Computed values

Li₃Lu₂ScPt₃Sn₃ (space group Imm2) by GGA-PBEsol → average volume per atom 17.4 Å3/atom
SiO2 (space group R32), at 10 GPa by SevenNet-0 (machine-learned potential) → average volume per atom 13.8 Å3/atom; vs expt.: SiO2 (P3121) at ambient pressure: volume = 12.56 Å³/atom (diffraction)
rhombohedral perovskite KNbO₃ by vdW-DF2 → average volume per atom 13.9 Å3/atom; vs expt.: KNbO3 (P4mm): volume = 12.98 Å³/atom (diffraction)
LaScSe₂ (space group R-3m) by PET-MAD-S 1.6 (machine-learned potential) → average volume per atom 24.3 Å3/atom
HfNbZnIn (space group P4mm) by PET-OMAD-S (machine-learned potential) → average volume per atom 18.1 Å3/atom
W₃Rh (space group Fm-3m) by LDA → average volume per atom 15.1 Å3/atom
SrSb₂SnO₆ (space group R3), at 4 GPa by WC → average volume per atom 14.5 Å3/atom
Cd₂Fe₃Si (space group R-3m), +0.8% biaxial strain in the (0001) plane by LDA → average volume per atom 13.4 Å3/atom
ZnGePAs (space group R3m), at 2 GPa by HISS → average volume per atom 20.7 Å3/atom
AlBPSb (space group P3m1), +1% biaxial strain in the (0001) plane by SevenNet-l3i5 (machine-learned potential) → average volume per atom 19.9 Å3/atom
SrCa2PbTeSe3 (space group Pm) by HSE → average volume per atom 29.8 Å3/atom
BeHgS₂ (space group P-4m2), -2.25% uniaxial strain along [001] by vdW-DF3-opt2 → average volume per atom 19.3 Å3/atom
KCuCdS₂ (space group Cmme) by r²SCAN → average volume per atom 24.5 Å3/atom
B₂NP (space group P3m1), +3% biaxial strain in the (10-10) plane by GGA-PBEsol → average volume per atom 9.1 Å3/atom
LaBi2O4Br (space group P4/mmm) by LDA → average volume per atom 17.5 Å3/atom
Fr2MnI6 (space group Fm-3m) by GGA-PBEsol → average volume per atom 40.2 Å3/atom